{"formula": "trigonal Te", "sg": "P3121", "expt.": "a = 4.457, c = 5.927 Å (trigonal (A8)), density = 6.24 g/cm³ (hexagonal-rhombohedral, metallic)", "xc": "PBEsol", "lattice parameter a [angstrom]": 4.319, "cell length c [angstrom]": 5.954, "density ρ [g cm⁻³]": 6.608, "average nearest-neighbour interatomic distance [angstrom]": 2.911, "shortest Te–neighbor distance in the first coordination shell [angstrom]": 2.911, "distance from tellurium to the furthest atom in its first coordination sphere [angstrom]": 2.911}
{"formula": "Cr₂Ba₃O₆", "sg": "I4/mmm", "xc": "PBE+U", "lattice parameter a [angstrom]": 4.042, "cell length c [angstrom]": 21.47}
{"formula": "GeSiO4", "sg": "P21", "xc": "r2SCAN", "lattice parameter a [angstrom]": 4.951, "lattice parameter b [angstrom]": 8.371, "cell length c [angstrom]": 5.094, "density ρ [g cm⁻³]": 2.961, "average nearest-neighbour interatomic distance [angstrom]": 1.632, "angle β between the conventional lattice vectors a and c [°]": 119.0}
{"formula": "V₄ZrN₅", "sg": "Immm", "xc": "r2SCAN", "lattice parameter a [angstrom]": 2.990, "lattice parameter b [angstrom]": 4.220, "cell length c [angstrom]": 14.97, "density ρ [g cm⁻³]": 6.416, "average nearest-neighbour interatomic distance [angstrom]": 2.042, "shortest N–neighbor distance in the first coordination shell [angstrom]": 2.018}
{"formula": "NiPdSi₂", "sg": "Pmn2₁", "case": "+0.5% biaxial strain in the (100) plane", "xc": "PBE", "lattice parameter a [angstrom]": 3.390, "lattice parameter b [angstrom]": 5.467, "cell length c [angstrom]": 5.955, "density ρ [g cm⁻³]": 6.659, "average nearest-neighbour interatomic distance [angstrom]": 2.361, "shortest Si–neighbor distance in the first coordination shell [angstrom]": 2.361}
{"formula": "Bi₅Sb₃", "sg": "R3m", "case": "at 3 GPa", "xc": "r2SCAN", "lattice parameter a [angstrom]": 8.835, "cell length c [angstrom]": 11.46, "density ρ [g cm⁻³]": 9.068, "average nearest-neighbour interatomic distance [angstrom]": 2.984, "shortest Sb–neighbor distance in the first coordination shell [angstrom]": 2.977, "distance from antimony to the furthest atom in its first coordination sphere [angstrom]": 2.982}
{"formula": "ordered Hf₀.₂₅Ti₀.₇₅O₂", "sg": "Cm", "case": "at 5 GPa", "xc": "PBE", "lattice parameter a [angstrom]": 12.51, "lattice parameter b [angstrom]": 3.838, "cell length c [angstrom]": 8.733, "density ρ [g cm⁻³]": 4.983, "average nearest-neighbour interatomic distance [angstrom]": 1.857, "shortest Hf–neighbor distance in the first coordination shell [angstrom]": 1.942}
{"formula": "TiZrHfN₃", "sg": "C2/m", "case": "+0.5% biaxial strain in the (001) plane", "xc": "r2SCAN", "lattice parameter a [angstrom]": 12.06, "lattice parameter b [angstrom]": 3.111, "cell length c [angstrom]": 7.526, "density ρ [g cm⁻³]": 8.923, "average nearest-neighbour interatomic distance [angstrom]": 2.193, "shortest Zr–neighbor distance in the first coordination shell [angstrom]": 2.247}
{"formula": "B2NP", "sg": "Pmm2", "xc": "PBE+D3(BJ)", "lattice parameter a [angstrom]": 2.825, "lattice parameter b [angstrom]": 6.738, "cell length c [angstrom]": 5.032, "density ρ [g cm⁻³]": 2.309, "average nearest-neighbour interatomic distance [angstrom]": 1.557, "shortest B–neighbor distance in the first coordination shell [angstrom]": 1.450}
{"formula": "Ni₄PdCo₅", "sg": "P3m1", "case": "-2.25% biaxial strain in the (0001) plane", "xc": "PBEsol", "lattice parameter a [angstrom]": 2.446, "cell length c [angstrom]": 20.39, "density ρ [g cm⁻³]": 9.990, "average nearest-neighbour interatomic distance [angstrom]": 2.431, "shortest Ni–neighbor distance in the first coordination shell [angstrom]": 2.425, "distance from nickel to the furthest atom in its first coordination sphere [angstrom]": 2.660}
{"formula": "PbSrTl₂I₆", "sg": "C2/m", "case": "-4.5% biaxial strain in the (001) plane", "xc": "r2SCAN", "lattice parameter a [angstrom]": 14.65, "lattice parameter b [angstrom]": 4.489, "cell length c [angstrom]": 12.44, "density ρ [g cm⁻³]": 5.952, "average nearest-neighbour interatomic distance [angstrom]": 3.263, "shortest I–neighbor distance in the first coordination shell [angstrom]": 3.189}
{"formula": "MoCrGe2S2", "sg": "P2/m", "case": "+1.5% biaxial strain in the (001) plane", "xc": "PBEsol", "lattice parameter a [angstrom]": 6.135, "lattice parameter b [angstrom]": 2.862, "cell length c [angstrom]": 5.995, "density ρ [g cm⁻³]": 5.701, "average nearest-neighbour interatomic distance [angstrom]": 2.367, "shortest S–neighbor distance in the first coordination shell [angstrom]": 2.231}
{"formula": "In₅Sb₄Bi", "sg": "I-4m2", "xc": "PBE", "lattice parameter a [angstrom]": 4.726, "cell length c [angstrom]": 33.34, "density ρ [g cm⁻³]": 5.665, "average nearest-neighbour interatomic distance [angstrom]": 2.886}
{"formula": "ordered Hf₀.₄Ti₀.₆N", "sg": "R-3m", "xc": "PBE", "lattice parameter a [angstrom]": 3.109, "cell length c [angstrom]": 37.60, "density ρ [g cm⁻³]": 9.033, "average nearest-neighbour interatomic distance [angstrom]": 2.176, "shortest N–neighbor distance in the first coordination shell [angstrom]": 2.138, "distance from nitrogen to the furthest atom in its first coordination sphere [angstrom]": 2.223}
{"formula": "GaAl5P6", "sg": "Cm", "case": "-0.8% uniaxial strain along [010]", "xc": "PBEsol", "lattice parameter a [angstrom]": 20.13, "lattice parameter b [angstrom]": 3.837, "cell length c [angstrom]": 6.709, "density ρ [g cm⁻³]": 2.658, "average nearest-neighbour interatomic distance [angstrom]": 2.361, "shortest Al–neighbor distance in the first coordination shell [angstrom]": 2.361}
{"formula": "Ce2NbVO8", "sg": "I-4", "xc": "PBEsol", "lattice parameter a [angstrom]": 5.214, "cell length c [angstrom]": 11.27, "density ρ [g cm⁻³]": 5.987, "average nearest-neighbour interatomic distance [angstrom]": 1.911}
{"formula": "Pt₄GeV", "sg": "P-6m2", "case": "-2.4% biaxial strain in the (0001) plane", "xc": "r2SCAN", "lattice parameter a [angstrom]": 4.249, "cell length c [angstrom]": 5.687, "density ρ [g cm⁻³]": 16.88, "average nearest-neighbour interatomic distance [angstrom]": 2.552, "shortest V–neighbor distance in the first coordination shell [angstrom]": 2.453, "distance from vanadium to the furthest atom in its first coordination sphere [angstrom]": 2.843}
{"formula": "ordered Ge₀.₂₅Si₀.₇₅", "sg": "Pmn2₁", "xc": "PBEsol", "lattice parameter a [angstrom]": 3.882, "lattice parameter b [angstrom]": 7.758, "cell length c [angstrom]": 5.482, "density ρ [g cm⁻³]": 3.156, "average nearest-neighbour interatomic distance [angstrom]": 2.361, "shortest Ge–neighbor distance in the first coordination shell [angstrom]": 2.390}
{"formula": "NiAs-type chromium antimonide", "sg": "P6₃/mmc", "case": "started as P63/mmc", "expt.": "a = 4.108, c = 5.44 Å (NiAs type), density = 7.11 g/cm³ (hexagonal, 298 K)", "xc": "PBE", "lattice parameter a [angstrom]": 4.015, "cell length c [angstrom]": 5.860, "density ρ [g cm⁻³]": 7.054, "average nearest-neighbour interatomic distance [angstrom]": 2.742, "minimum nearest-neighbour distance for Cr [angstrom]": 2.742}
{"formula": "V₂Ba₄O₇", "sg": "P2₁/c", "xc": "PBE+U", "lattice parameter a [angstrom]": 7.101, "lattice parameter b [angstrom]": 5.930, "cell length c [angstrom]": 11.79, "angle β between the conventional lattice vectors a and c [°]": 114.7}
{"formula": "ordered W₀.₅Mo₀.₅O₃", "sg": "P4mm", "case": "-1.2% biaxial strain in the (001) plane", "xc": "PBE", "lattice parameter a [angstrom]": 5.267, "cell length c [angstrom]": 4.142, "density ρ [g cm⁻³]": 5.431, "average nearest-neighbour interatomic distance [angstrom]": 1.811, "shortest Mo–neighbor distance in the first coordination shell [angstrom]": 1.709, "distance from molybdenum to the furthest atom in its first coordination sphere [angstrom]": 1.890}
{"formula": "Nb₂CN", "sg": "P3m1", "xc": "PBEsol", "lattice parameter a [angstrom]": 3.266, "cell length c [angstrom]": 5.777, "density ρ [g cm⁻³]": 6.590, "average nearest-neighbour interatomic distance [angstrom]": 2.018, "shortest Nb–neighbor distance in the first coordination shell [angstrom]": 2.016, "distance from niobium to the furthest atom in its first coordination sphere [angstrom]": 2.078}
{"formula": "Ni₃Co₃Fe₂", "sg": "Pmmm", "xc": "PBE", "lattice parameter a [angstrom]": 3.521, "lattice parameter b [angstrom]": 3.541, "cell length c [angstrom]": 7.121, "density ρ [g cm⁻³]": 8.688, "average nearest-neighbour interatomic distance [angstrom]": 2.496, "shortest Ni–neighbor distance in the first coordination shell [angstrom]": 2.494}
{"formula": "La4Y2O9", "sg": "C2/m", "case": "-1.5% biaxial strain in the (100) plane", "xc": "r2SCAN", "lattice parameter a [angstrom]": 13.89, "lattice parameter b [angstrom]": 3.791, "cell length c [angstrom]": 8.841, "density ρ [g cm⁻³]": 6.391, "average nearest-neighbour interatomic distance [angstrom]": 2.325, "shortest La–neighbor distance in the first coordination shell [angstrom]": 2.330}
{"formula": "Ta8C5", "sg": "R-3m", "case": "+1.5% uniaxial strain along [0001]", "xc": "PBE", "lattice parameter a [angstrom]": 6.225, "cell length c [angstrom]": 15.48, "density ρ [g cm⁻³]": 14.46, "average nearest-neighbour interatomic distance [angstrom]": 2.194, "shortest C–neighbor distance in the first coordination shell [angstrom]": 2.190, "distance from carbon to the furthest atom in its first coordination sphere [angstrom]": 2.213}
{"formula": "Al₉Fe₂MnY", "sg": "C2/m", "xc": "PBE", "lattice parameter a [angstrom]": 5.059, "lattice parameter b [angstrom]": 12.58, "cell length c [angstrom]": 6.700, "angle β between the conventional lattice vectors a and c [°]": 111.7}
{"formula": "CuGe₂SnTe₅", "sg": "P3m1", "xc": "rev-vdW-DF2", "lattice parameter a [angstrom]": 4.150, "cell length c [angstrom]": 16.20, "density ρ [g cm⁻³]": 6.637, "average nearest-neighbour interatomic distance [angstrom]": 2.857}
{"formula": "MnCs₂Te₂", "sg": "Ibam", "expt.": "a = 7.963, b = 15.198, c = 7.139 Å (diffraction, on the paper's own axes)", "xc": "r2SCAN", "lattice parameter a [angstrom]": 7.997, "lattice parameter b [angstrom]": 15.43, "cell length c [angstrom]": 7.269, "density ρ [g cm⁻³]": 4.265, "average nearest-neighbour interatomic distance [angstrom]": 3.225, "shortest Mn–neighbor distance in the first coordination shell [angstrom]": 2.784}
{"formula": "Ta₅Ti₃C₄", "sg": "P3m1", "case": "-1% uniaxial strain along [0001]", "xc": "PBEsol", "lattice parameter a [angstrom]": 3.051, "cell length c [angstrom]": 19.40, "density ρ [g cm⁻³]": 11.64, "average nearest-neighbour interatomic distance [angstrom]": 2.273, "shortest Ta–neighbor distance in the first coordination shell [angstrom]": 2.136, "distance from tantalum to the furthest atom in its first coordination sphere [angstrom]": 3.051}
{"formula": "MnFeGe2", "sg": "P6/mmm", "case": "-0.5% biaxial strain in the (0001) plane", "xc": "LDA", "lattice parameter a [angstrom]": 4.872, "cell length c [angstrom]": 7.897, "density ρ [g cm⁻³]": 7.858, "average nearest-neighbour interatomic distance [angstrom]": 2.424, "shortest Ge–neighbor distance in the first coordination shell [angstrom]": 2.419, "distance from germanium to the furthest atom in its first coordination sphere [angstrom]": 2.436}
{"formula": "ordered W₀.₅Mo₀.₅Te₂", "sg": "P-6m2", "xc": "r2SCAN+rVV10", "lattice parameter a [angstrom]": 3.546, "cell length c [angstrom]": 14.22, "density ρ [g cm⁻³]": 8.472, "average nearest-neighbour interatomic distance [angstrom]": 2.725}
{"formula": "ordered Mg₀.₅Zn₀.₅WO₄", "sg": "P2", "case": "-1% biaxial strain in the (001) plane", "xc": "PBE", "lattice parameter a [angstrom]": 4.691, "lattice parameter b [angstrom]": 5.723, "cell length c [angstrom]": 5.019, "density ρ [g cm⁻³]": 7.215, "average nearest-neighbour interatomic distance [angstrom]": 1.891, "shortest Mg–neighbor distance in the first coordination shell [angstrom]": 2.078}